Simulation summary

Compound, Space group, System, Theory, Remark, Result, experiment
D022 NbPd3, -, "Nb-site In (InNb), site fraction 1/9", rev-vdW-DF2, doubtful: it includes the strain energy of another functional's geometry, substitution energy 0.1 eV, -
Mg2CuTeO6, P1, "neutral missing Mg atom (VMg) (5-fold site), 30-site supercell", DSH, -, computed gap between filled and empty levels 1.199 eV; net spin moment of the cell 3 μB; largest spin moment on one atom 0.930 μB, -
VNi2Ge, -, "(010) film, about 8 Å thick (on the ordered crystal's own axes), with Pt for the outermost Ni", r²SCAN, -, work function 4.8 eV, -
Cd2GeSe4, I-42m, "(101)-oriented surface, 21.0 Å thick", HISS, -, ionization potential 6.8 eV, -
SrYO, C2/m, "(110)-oriented surface, 7.8 Å thick", r²SCAN, "doubtful: the cells may differ in a second way, such as a distortion that only some of them made, so their differences needn't come from the stated change", surface energy 0.6 J/m², -
CaNb2O6, C2/m, -, HSE, "doubtful: the cells may differ in a second way, such as a distortion that only some of them made, so their differences needn't come from the stated change", computed band gap 5.4 eV, -
Ir5Pd, P-3m1, -, r²SCAN, -, lattice constant a 2.728 Å; lattice constant c 13.38 Å, -
VSnO4, I4_1md, -, GGA-PBEsol, -, elastic constant C13 154.4 GPa; elastic constant C33 423.8 GPa; elastic constant C44 104.8 GPa; largest spin moment on one atom 0.862 μB; Poisson's ratio (Hill average) 0.310; longitudinal speed of sound in a polycrystal 7.542 km/s, -
Ag2PdF4, P2_1/c, "(010)-oriented surface, 13.1 Å thick", GGA-PBEsol, -, surface energy 0.4 J/m², -
RhPdZnGa, P4mm, "(110) surface, 8.6 Å film", r²SCAN, -, work function 4.9 eV, -
TaNi3, R-3m, -, PET-OMat-S (machine-learned potential), -, volume 12 Å³ per atom, TaNi3 (Pmmn): volume 12.34 Å³/atom (diffraction)
HfTi3Si2C6, P3m1, "Hf-site Ta (TaHf), site fraction 1/4", r²SCAN, -, lattice constant a 3.280 Å; lattice constant c 16.16 Å; mean distance from the doped site to its 4 nearest neighbours 2.036 Å; change in volume per atom -0.540 %, -
Sc2NS, P6_3/mmc, "(11-20)-oriented surface, 8.3 Å thick", GGA-PBEsol, -, density of states within about 0.2 eV of the Fermi level 0.353 states/eV per atom, -
Nb3VO10, P1, -, LAK, doubtful: it includes the strain energy of another functional's geometry, energy of mixing from Nb2O5 and V2O5 in the C2/c structure 10.93 meV/atom, -
LaH2Cl, -, "neutral Cl vacancy in a sheet, 72-atom cell", HSE, -, computed widest gap near the Fermi level 1.892 eV; computed gap between filled and empty levels 1.098 eV; net spin moment of the cell 1 μB; largest spin moment on one atom 0.050 μB, -
Pd3Te2, Cmcm, -, PET-OMat-S (machine-learned potential), -, volume 20 Å³ per atom, -
alpha-Ta5Si3, I4/mcm, -, r2SCAN+rVV10, -, density of states within about 0.4 eV of the Fermi level 0.336 states/eV per atom, -
SrAuZnSi2, I-4m2, "(100)-oriented surface, 8.5 Å thick", HSE, doubtful: it includes the strain energy of another functional's geometry, surface energy 0.9 J/m², -
InGaS2, P21/m, "(010) surface, 5.5 Å film", r²SCAN, -, surface energy 0.3 J/m², -
V14PdIr, Pm-3m, -, optB88-vdW, "doubtful: the average over energy may be far from the value at the Fermi level itself, and can even change the other way", density of states within about 0.4 eV of the Fermi level 1.222 states/eV per atom, -
ZrTiPd, P4/nmm, -, PET-OMAD-S (machine-learned potential), doubtful: it relaxed to a cell whose proportions differ from the given one's by over 8%, elastic constant C44 58.86 GPa; Poisson's ratio (Hill average) 0.338; longitudinal speed of sound in a polycrystal 4.924 km/s; transverse speed of sound in a polycrystal 2.438 km/s; elastic Debye temperature 314.2 K, -
La2Zn6SiGe, Amm2, -, PBEsol+D3(BJ), doubtful: it includes the strain energy of another functional's geometry, energy of formation -0.5 eV per atom, -
Mo4Cr5, I4/mmm, "(110)-oriented surface, 18.9 Å thick", r²SCAN, -, mean distance to the nearest neighbour 2.504 Å; distance between the film's outermost nuclei 16.75 Å; shortest distance between two atoms 2.355 Å, -
CaZnIn, P31m, -, r²SCAN, -, density of states within about 0.4 eV of the Fermi level 0.550 states/eV per atom, -
CdClI, -, "Cl-site F (FCl) in a sheet, site fraction 1/12", LDA, -, substitution energy -1.4 eV, -
TlPbBr3, Cmcm, "(110)-oriented surface, 12.4 Å thick", HSE, -, surface energy 0.1 J/m², -
RuRhFe2P4, Pm, -, PBEsol+DMFT, -, computed band gap 0.0 eV, -
SnSi7, P21/m, -, GGA-PBEsol, -, density of states within about 0.4 eV of the Fermi level 0.144 states/eV per atom, -
Be2Si2P3As, C2, "Si-site Ge (GeSi), site fraction 1/16", TM, doubtful: it includes the strain energy of another functional's geometry, substitution energy 0.4 eV, -
BaI4, P-1, "(010)-oriented surface, 15.7 Å thick", r²SCAN, -, electron affinity 4.3 eV, -
ScHfCo2, P4/mmm, -, PBEsol+SOC, -, "density of states within about 0.2 eV of the Fermi level 0.535 states/eV per atom; largest spin moment on one atom 0.763 μB; largest orbital moment on one atom, in size 0.046 μB", -
LiVSe2, R3m, "(11-20) surface, 10.1 Å film", HSE, -, computed band gap 1.1 eV, -